With PET-OMat-S (machine-learned potential), we obtain for ZnMnTe2 (space group No. 47) a Debye temperature ΘD from the average sound velocity of 222.4 K.

Calculations on Li2NiO2 (space group No. 71) with GGA-PBEsol yield a Debye temperature ΘD from the average sound velocity of 599.2 K.

In the lab, Ti3Ga (P63/mmc) shows a Debye temperature of 430 K (polycrystal, calorimetric, specific heat). Calculations on Ti3Ga (space group No. 139) with PET-OMat-S (machine-learned potential) yield a Debye temperature ΘD from the average sound velocity of 412.9 K.

Calculations on TaVW2 (space group No. 10) with GGA-PBE yield a Debye temperature ΘD from the average sound velocity of 291.7 K.

With r²SCAN, we obtain for In2AlSb3 (space group P3m1) a Debye temperature ΘD from the average sound velocity of 228.0 K.

In the lab, TiO2 (rutile, P42/mnm) shows a Debye temperature of 760 K. Calculations on TiO2-B with r²SCAN yield a Debye temperature ΘD from the average sound velocity of 625.1 K.

Calculations on Mg3Zn2CdSe6 (space group No. 157) with GGA-PBEsol yield a Debye temperature ΘD from the average sound velocity of 229.8 K.

With GGA-PBEsol, we obtain for MgZnSn2O6 (space group R3) a Debye temperature ΘD from the average sound velocity of 475.3 K.